We ran DFT (r2SCAN) on MgZnS2 [I-42d] and found that its cell volume per atom is 21.1 A^3/atom.
When ordered BaS₀.₅Se₀.₅ [P4/mmm] is calculated with SCAN, the cell volume per atom is 35.1 A^3/atom.
When Cs₄AuCuAs₂ [C2/m] (at 2 GPa) is calculated with PBEsol+D3, the cell volume per atom is 30.0 A^3/atom.
We ran DFT-LDA on WV₂SiC₄ [P3m1] and found that its cell volume per atom is 11.1 A^3/atom.
We ran DFT (PBEsol) on Cu₃Au₂Sn [C2/m] (-2% biaxial strain in the (010) plane) and found that its cell volume per atom is 15.2 A^3/atom.
When Mg₄Mn₄Si₃Ge [I4mm] is calculated with SevenNet-0 (machine-learned potential) (remark: not the ground state), the cell volume per atom is 15.5 A^3/atom.
When MgLu2IrO6 [R-3] is calculated with DFT (PBEsol), the cell volume per atom is 11.6 A^3/atom.
We ran hybrid DFT (HSE06) on Ba₃OS₂ [P3̄m1] and found that its cell volume per atom is 28.5 A^3/atom.
We ran OFR2 on Ni₂Au [I4/mmm] and found that its cell volume per atom is 12.7 A^3/atom.
When TiRh₇ [Fm3̄m] is calculated with GFN1-xTB (tight binding), the cell volume per atom is 14.2 A^3/atom.
When LuRhH₆ [R3̄m] is calculated with DFT (PBEsol), the cell volume per atom is 7.6 A^3/atom.
When Sr₄SnAs [Cmcm] is calculated with hybrid DFT (HSE06), the cell volume per atom is 36.1 A^3/atom.
We ran r2SCAN+D3(BJ) on Li₂MgZnH₆ [R3] and found that its cell volume per atom is 8.6 A^3/atom.
We ran PET-OMAD-S (machine-learned potential) on ordered PtS₀.₅Se₀.₅ [P4̄m2] (-3% uniaxial strain along [110]) and found that its cell volume per atom is 19.7 A^3/atom.
We ran DFT (PBEsol) on CsRb2Br3F6 [C2/m] and found that its cell volume per atom is 28.2 A^3/atom.
We ran PET-OMAD-S (machine-learned potential) on SrNiF₆ [R3̄m] (at 8 GPa) and found that its cell volume per atom is 10.9 A^3/atom. As measured, SrNiF6 (R-3m) at ambient pressure has a volume of 12.02 Å³/atom (diffraction).